Calculated properties

DFT-PBE gives Ba2ScTaO6 in Amm2 (uniaxial [010] strain of +0.5%) a mean atomic volume of 14.6 A^3/atom.

DFT-PBE gives Sn2GeSi in R3m a mean atomic volume of 28.8 A^3/atom.

DFT-PBEsol gives GdYN2 in P-6m2 (at 15 GPa) a mean atomic volume of 15.6 A^3/atom.

rVV10 gives Sn2NbMo2S10 in P-3m1 a mean atomic volume of 20.8 A^3/atom.

MACE-MPA-0+D3(BJ) (machine-learned potential) gives Mg5Zn2O7 in C2/m (uniaxial [010] strain of +4.5%) a mean atomic volume of 9.7 A^3/atom.

PET-OMAD-S (machine-learned potential) gives Hf4Sn2SiGeO16 in P-4m2 a mean atomic volume of 12.0 A^3/atom.

PET-MAD-S 1.6 (machine-learned potential) predicts that HfN in P-6m2 (at 5 GPa) has a mean atomic volume of 11.5 A^3/atom. When HfN (Fm-3m) at ambient pressure is measured, the volume is 11.53 Å³/atom (diffraction).

DFT (LDA) predicts that Ge3Sn in P-4m2 has a mean atomic volume of 25.0 A^3/atom.